Computed values

Calculations on a sheet of Sc2SeTe2 with PBEsol yield an ionization potential of 5.13 eV.
With PBE, we obtain for VMoGeSi3 (Amm2) a mean atomic volume of 13.8 Å3/atom.
With GW (G0W0@PBE), we obtain for HInO2 (Pmn21) a theoretical direct band gap of 3.477 eV. Experiment gives HInO2 (Pmn21) an optical gap of 3.7 eV (at an unstated temperature, by diffuse reflectance, on a powder).
With rVV10, we obtain for orthorhombic FeSe (Cmme) (-1.5% biaxial strain in the (001) plane) a theoretical Eg of 0.00 eV.